First-principles data

According to r2SCAN, InCuMgTe3 (space group Cm, #8) has an E_form of -0.6 eV per atom.
According to r2SCAN, NiSi2P3 (space group Imm2, #44) has a lattice parameter a of 3.517 Å, a lattice parameter b of 11.08 Å, a lattice parameter c of 5.281 Å, a density of 3.355 g/cc and a mean NN distance of 2.206 Å. In experiments on it, a = 3.505, b = 11.071, c = 5.307 Å (X-ray diffraction, on the paper's own axes).